- Ge1 O4 Si1 [No. 113], neutral Si-site vacancy, 24-atom supercell: PBEsol (remark: doubtful: the moment doesn't fit the electron count, so bands are partly filled on this k-mesh) total spin magnetic moment of the cell 3.637 μB, maximum spin magnetic moment on a single atom 0.498 μB
- Ga2BSbP2 [P1]: HSEsol theoretical band gap E_g 0.87 eV
- anti-NiAs-type NbN, (101̄0) surface, slab thickness = 10.3 Å: PBE γ_surf 2.23 J m⁻²
- InN [F-43m]: PBE lattice parameter a 5.041 Å; vs measured: a = 4.98 Å (3C, 298 K)
- Al1 In1 N7 Sc5 [No. 8]: PBEsol lattice parameter a 13.69 Å, unit cell dimension b 3.149 Å, length of lattice vector c 7.711 Å
- La1 Se1, (110)-oriented film, ≈8 Å thick, La → Pb substitution at the outermost La sites: PBEsol work function φ 3.68 eV
- Si3 Sn1 [No. 12], As dopant on a Sn site, site fraction 1/8: PBE DOS within ~0.4 eV of E_F 0.203 states/eV per atom
- C1 Hf6 N3 [No. 6], Zr dopant on a Hf site (site 1 of 6), 16.7% Zr substitution: PBE DOS within ~0.4 eV of E_F 0.453 states/eV per atom
- rock-salt ZrC [Fm-3m]: PBE average volume per atom 13.0 Å³ per atom; vs measured: volume = 12.98 Å³/atom (298 K, diffraction)
- matlockite-type PbFBr: vdW-DF theoretical largest gap near E_F 2.677 eV, theoretical gap between the highest occupied and lowest unoccupied levels 2.677 eV
- In1 N2 Sc1 [No. 141]: LDA CBM effective mass 0.22 mₑ
- Al1 In1 P1 Sb1 [No. 156], (112̄0) surface, slab thickness = 6.5 Å: r2SCAN (remark: doubtful: it includes the strain energy of another functional's geometry) γ_surf 0.61 J m⁻²